{"formula": "Ca2In13Sb", "sg": "P4/mmm", "xc": "r2SCAN+rVV10", "plasma frequency anisotropy ωp,mid/ωp,max along the principal axes": 1, "flat-surface solar absorptance [%]": 15, "T_vis (daylight, 10 nm thick film) [%]": 17, "localized surface plasmon resonance quality factor −ε1/ε2 at 532 nm": 2.08, "reflectance R at λ = 532 nm [%]": 85, "reflectance difference between polarizations at 532 nm [points]": 4}
{"formula": "hexagonal Ba5Nb2O9", "sg": "P63/mmc", "xc": "r²SCAN", "theoretical direct band gap [eV]": 0.39}
{"formula": "trigonal Hf2TeO6 (0001)", "sg": "P-31m", "xc": "r2SCAN+rVV10", "valence band maximum below the vacuum level [eV]": 7.67}
{"formula": "Zr2Fe", "sg": "I4/mcm", "xc": "r²SCAN", "atomic volume [Å^3/atom]": 19.0, "lab value": "volume = 19.01 Å³/atom (diffraction)"}
{"formula": "tetragonal MnGaSi", "sg": "I4/mmm", "xc": "r²SCAN", "atomic volume [Å^3/atom]": 13.2}
{"formula": "orthorhombic CaRhIn4", "sg": "Pmma", "xc": "r²SCAN", "atomic volume [Å^3/atom]": 23.0}
{"formula": "orthorhombic Y2O2(CO3)", "sg": "Cmcm", "case": "(110) face", "xc": "r²SCAN", "surface formation energy [J m⁻²]": 0.66}
{"formula": "tetragonal AgMgAuSiTe4", "sg": "I-4", "case": "temperature: 300", "xc": "Boltzmann equation in r2SCAN+rVV10", "mean fractional phonon linewidth at room temperature from r²SCAN Boltzmann transport calculations [%]": 14.66}